Calculated properties

## SnSi3 in Imm2, -1.6% uniaxial deformation along [001]
DFT-HSE06 results
V/N: 23 Å³ per atom

## Y2LuAlS6 in R3
DFT-PBEsol results
V/N: 22 Å³ per atom

## Li3VS3Se in R3m
HSEsol results
V/N: 26 Å³ per atom

## magnesium tantalate in Imm2
r2SCAN-L results
V/N: 12 Å³ per atom
experiment: MgTa2O6 (P42/mnm): volume = 11.38 Å³/atom (diffraction)

## VInO2 in R-3m
DFT-r2SCAN results
V/N: 13 Å³ per atom

## InAl3N2As2 in P3m1, at 20 GPa
DFT-HSE06 results
V/N: 15 Å³ per atom

## Pb2Ge3C in Cm, at 2 GPa
DFT-PBEsol results
V/N: 23 Å³ per atom

## W2Ti2CuAl3 in P4mm
DFT-HSE06 results
V/N: 15 Å³ per atom

## BeCd3SeTe3 in R3m
DFT-PBEsol results
V/N: 30 Å³ per atom

## WCu in P63/mmc
DFT (LDA) results
V/N: 14 Å³ per atom

## AuCuZnAl in P4mm
MS-PBEl results
V/N: 14 Å³ per atom

## Pd5Ag in P4/mmm
DFT-r2SCAN results
V/N: 15 Å³ per atom

## Cu4Zn2Sn2Se7S in P1
PET-MAD-S 1.6+D3(BJ) (machine-learned potential) results
V/N: 22 Å³ per atom

## Zn4SSeTe2 in P3m1
r2SCAN+D3(BJ) results
V/N: 24 Å³ per atom

## CuInSiS4 in I-4
PET-OMat-S+D3(BJ) (machine-learned potential) results
V/N: 21 Å³ per atom

## zinc-blende BeS in F-43m, -2% uniaxial strain along [001]
PET-OMat-S (machine-learned potential) results
V/N: 14 Å³ per atom

## KAu2PSe4 in I222, 6 GPa
DFT-r2SCAN results
V/N: 23 Å³ per atom

## AgZn2AlTe4 in I-42m, 1.5 GPa
r2SCAN+rVV10 results
V/N: 28 Å³ per atom

## Mn2GaGe in I4mm
r2SCAN+rVV10 results
V/N: 16 Å³ per atom

## Ta4MoPd in P4/mmm
AM05 results
V/N: 17 Å³ per atom

## LiLa2AuO2Te2 in P-4m2
MACE-MPA-0 (machine-learned potential) results
V/N: 22 Å³ per atom

## CdZn5S4Se2 in P3m1
DFT-PBEsol results
V/N: 21 Å³ per atom

## Heusler ScPd2Sn in Fm-3m
r2SCAN+SOC results
V/N: 17 Å³ per atom
experiment: volume = 17.19 Å³/atom (diffraction)

## W2IrRh in Cmmm
optB88-vdW results
V/N: 15 Å³ per atom

## W2Nb5 in R-3m
DFT-HSE06 results
V/N: 17 Å³ per atom

## VMnGa in I4mm
DFT-HSE06 results
V/N: 12 Å³ per atom

## SrAg5 in P6/mmm, biaxially strained by +1.5% in the (11-20) plane
CHGNet 0.3.0 (machine-learned potential) results
V/N: 23 Å³ per atom
experiment: unstrained SrAg5 (P6/mmm): volume = 21.47 Å³/atom (diffraction)

## Fe7Al2 in P-3m1, 9 GPa
DFT-HSE06 results
V/N: 12 Å³ per atom

## Ni2CuSn in I4/mmm, biaxially strained by +2% in the (001) plane
DFT (LDA) results
V/N: 12 Å³ per atom
experiment: unstrained Ni2CuSn (Fm-3m): volume = 13.05 Å³/atom (diffraction)

## TiGeO4 in Cmmm, at 15 GPa
DFT-PBEsol results
V/N: 9 Å³ per atom

## LiSi2P3 in Imm2
DFT-r2SCAN results
V/N: 19 Å³ per atom

## ScIn2AlN4 in Pmm2
DFT (LDA) results
V/N: 11 Å³ per atom